DFT results

The (112̄0) surface plane of LiGaS₂ (P3m1, #156) (3.8 Å thin film) was studied in PBE0@PBE, where its theoretical band gap equals 5.06 eV. In the lab, bulk LiGaS2 (orthorhombic Pna21) shows a band gap of 4.15 eV (single crystal, optical absorption).